Computed values

Ba3GeN (Pm-3m) | PET-OMAD-S (machine-learned potential) (remark: without LO-TO splitting) | highest zone-center phonon frequency 114 cm-1
ZnAgAl (P-6m2), using the MgAgZn cell parameters | PET-MAD-S 1.6 (machine-learned potential) | lowest optical phonon at the zone centre (negative if imaginary) -34.65 cm⁻¹
PdLi5 (P-62m), using the Mg5Pd cell parameters | LDA | density of states within about 0.2 eV of the Fermi level 0.361 states/eV per atom
Ga2S3 (Pbcn) | HSE06 | volume 17.6 Å³/atom; vs lab value: Ga2S3 (Cc): volume 21.34 Å³/atom (294 K, diffraction)
Mo2S2SeTe (Cm), +1% biaxial strain in the (100) plane | HSEsol | theoretical band gap 0.99 eV
FrYSe2 (R-3m) | PBEsol | bulk modulus 39 GPa
Rh3V2 (Immm), at 12 GPa | PBEsol | lowest optical phonon at the zone centre (negative if imaginary) 101.4 cm⁻¹
kesterite-type SnZnCu2S4 | PET-OMat-S (machine-learned potential) | mean lattice thermal conductivity at 300 K 7.754 W/(m K) | lattice thermal conductivity across the c axis at 300 K 7.829 W/(m K) | lattice thermal conductivity along the c axis at 300 K 7.604 W/(m K) | mean lattice thermal conductivity at 300 K with a single isotope of each element 7.829 W/(m K); vs lab value: thermal conductivity 4.72 W/(m K) (300 K)
MgNbTi2 (P4/mmm) | PET-OMat-S (machine-learned potential) | shear modulus (Hill average) 24.68 GPa | Young's modulus (Hill average) 66.06 GPa | elastic constant C11 110.5 GPa | elastic constant C12 76.99 GPa | elastic constant C13 64.16 GPa | elastic constant C33 60.10 GPa
NiRhF6 (R-3), +1.2% biaxial strain in the (0001) plane | r²SCAN | volume 11.9 Å³/atom
GaPd2Pt (Fmmm) | vdW-DF-cx | density of states within about 0.4 eV of the Fermi level 0.600 states/eV per atom
Al2GaP2As (P3m1), +1% uniaxial strain parallel to [11-20] | r²SCAN | lattice constant a 3.914 Å | lattice constant c 9.566 Å | density 3.386 g/cm³ | mean distance to the nearest neighbour 2.380 Å | shortest distance from Ga to its first shell of neighbours 2.387 Å | longest distance from Ga to its first shell of neighbours 2.451 Å
Na4SeS (P4/mmm) | PBEsol | highest zone-centre vibration of the computed cell 241.5 cm⁻¹ | energy of mixing from Na2Se and Na2S in the Fm-3m structure 4.130 meV/atom
LiCa4Al3N6 (Im-3m) | HSE06 | Poisson's ratio (Hill average) 0.266 | longitudinal speed of sound in a polycrystal 6.858 km/s | transverse speed of sound in a polycrystal 3.871 km/s | elastic Debye temperature 509.1 K
TaCaN2 (R-3m) | RPA@r2SCAN (remark: doubtful: it includes the strain energy of another functional's geometry) | formation energy -1.28 eV/atom; vs lab value: formation enthalpy -643.7 kJ/mol (powder, high-temperature oxide melt drop solution calorimetry)
Zr2VGaN (Cmc21) | r²SCAN | formation energy -0.96 eV/atom